Simulation summary

Q: What does GGA-PBE give for tetragonal InTe (I4/mcm) (+3% shear strain between [100] and [001])?
A: The E_strain is 1.127 meV per atom and the shear stress τ is 0.357 GPa.

Q: What does GGA-PBEsol give for ordered Ti0.5Zr0.5SiO4 (I-4m2)?
A: The calculated bandgap is 2.6 eV.

Task: estimate the GGA-PBE result for ordered Nb0.5Ta0.5SSe (P3m1) (+3% biaxial strain parallel to (0001)).
Answer: density of states within about 0.2 eV of the Fermi energy 0.863 states/eV per atom

Q: What does AM05 give for 2H-ZnSe?
A: The calculated minimum vertical band gap is 1.366 eV.
Measurements on it find a band gap of 2.8 eV (wurtzite).

Q: What does rev-vdW-DF2 give for FeCo3 (P4/mmm) (+1% biaxial strain parallel to (001))?
A: The net magnetic moment μ is 1.8 μB/atom.

Task: estimate the DFT-LDA result for AgCu5Sn2 (Pm) (uniaxial [001] strain of +2.4%).
Answer: volume per atom 14 Å³ per atom

Q: What does GGA-PBE give for WNb2C3 (P-3m1)?
A: The volume per atom is 11 Å³ per atom.

Q: What does PBE+D3(BJ) give for trigonal Te (P3121) (uniaxial [1-100] strain of -1%)?
A: The mean lateral strain ε_lat is 0.284 %.

Q: What does GGA-PBEsol give for CoBi2FeO6 (C2/m)?
A: The volumetric mass density is 9.364 g/cm3, the mean nearest-neighbor separation is 1.973 Å, the length of lattice vector a is 5.547 Å, the b-axis length is 5.319 Å, the unit-cell parameter c is 7.558 Å and the conventional unit cell angle β is 90.11 °.

Q: What does MACE-MPA-0 (machine-learned potential) give for orthorhombic InS?
A: The lowest optical-branch frequency at the BZ center (negative for an imaginary mode) is 41.31 cm^-1.

Task: estimate the r²SCAN result for GaB5N3P3 (P3m1).
Answer: density of states within about 0.4 eV of the Fermi energy 0.092 states/eV per atom

Task: estimate the GGA-PBEsol result for Y3TiO6 (P-62m) (+2% biaxial strain parallel to (0001)).
Answer: density of states within about 0.2 eV of the Fermi energy 0.448 states/eV per atom, spin polarisation of the electronic states near the Fermi level 69.78 %, max. atomic spin moment ms 0.493 μ_B, E_strain 5.577 meV per atom and average in-plane stress (σxx + σyy)/2 (tensile > 0) 2.765 GPa

Task: estimate the SCAN result for KLaZr2O6 (Pmm2).
Answer: enthalpy of formation -3.6 eV per atom

Q: What does GGA-PBE give for Te2MoSe9 (Cmmm)?
A: The volume per atom is 38 Å³ per atom.

Q: What does PET-OMat-S (machine-learned potential) give for NaTlO (P63mc) (-0.5% biaxial strain parallel to (0001)) (remark: without LO-TO splitting)?
A: The maximum zone-center phonon frequency (no LO-TO splitting) is 402 cm^-1.

Q: What does GGA-PBE give for ordered Cd0.2Hg0.4Zn0.4Te (Imm2)?
A: The enthalpy of formation is -0.3 eV per atom.

Task: estimate the DFT-LDA result for InSn3 (Fm-3m).
Answer: density of states within about 0.2 eV of the Fermi energy 0.562 states/eV per atom and ⟨vF⟩ 10.91 10⁵ m/s

Task: estimate the MEAM (force field) result for MnFe2Ni3 (C2/m).
Answer: volume per atom 12 Å³ per atom

Task: estimate the DFT-LDA result for Mn3AlC (Pm-3m) (FM).
Answer: calculated bandgap 0.0 eV

Task: estimate the r2SCANh result for ordered Hf0.5Ti0.5O2 (P21/c) (uniaxial strain ∥ [100]: +2%, transverse dimensions constant).
Answer: calculated minimum vertical band gap 3.426 eV

Task: estimate the GGA-PBE result for Fe4Ta2O9 (P-3c1) (+0.75% biaxial strain parallel to (0001)).
Answer: strain perpendicular to the (0001) plane -0.768 %

Task: estimate the GGA-PBE result for MgYAuPb (F-43m) ((001) biaxial strain, ε∥ = +2%, ε⊥ = 0).
Answer: mean nearest-neighbor separation 3.172 Å, shortest center-to-vertex distance in the Y coordination polyhedron 3.172 Å and distance from yttrium to the furthest atom in its first coordination sphere 3.172 Å

Q: What does GGA-PBE give for ScFe4Al8 (I4/mmm)?
A: The enthalpy of formation is -0.4 eV per atom.

Task: estimate the MACE-MPA-0 (machine-learned potential) result for LiAlPtSn (F-43m).
Answer: lowest optical-branch frequency at the BZ center (negative for an imaginary mode) 90.79 cm^-1

Q: What does GGA-PBEsol give for RbBe2BO3F2 (R32) (-1% uniaxial strain along [0001])?
A: The directionally averaged hole effective mass (harmonic mean) is 2.543 mₑ, the E_strain is 0.159 meV per atom and the uniaxial stress (+ tensile, − compressive) is -0.321 GPa.

Task: estimate the GGA-PBEsol result for Co2NiSi6 (P-3m1) (at 4 GPa).
Answer: calculated bandgap 0.0 eV

Task: estimate the vdW-DF-cx result for WO3 (Cmcm) (+1.6% biaxial strain parallel to (010)).
Answer: volume per atom 14 Å³ per atom
In experiments on unstrained WO3 (P21/c), the volume is 13.22 Å³/atom (diffraction).

Task: estimate the DFT-LDA result for ZrPtS4 (P2/m).
Answer: calculated minimum vertical band gap 0.713 eV

Q: What does GGA-PBEsol give for ScInGa2O6 (P-3m1) (-1% biaxial strain in the (10-10) plane)?
A: The unit-cell parameter c is 11.76 Å, the volumetric mass density is 5.874 g/cm3, the mean nearest-neighbor separation is 1.970 Å, the shortest center-to-vertex distance in the In coordination polyhedron is 2.177 Å, the distance from indium to the furthest atom in its first coordination sphere is 2.192 Å and the strain perpendicular to the (10-10) plane is 1.019 %.

Task: estimate the GGA-PBEsol result for SiGe (I-4m2).
Answer: volume per atom 21 Å³ per atom

Task: estimate the r²SCAN result for SrBi2Ta2O9 (I4/mmm).
Answer: directionally averaged hole effective mass (harmonic mean) 1.621 mₑ

Q: What does PET-OMat-S+D3(BJ) (machine-learned potential) give for Zn3In2S6 (P3m1) (uniaxial [1-100] strain of +1.5%)?
A: The volume per atom is 22 Å³ per atom.
In the lab, unstrained Zn3In2S6 (P3m1) shows a volume of 22.29 Å³/atom (diffraction).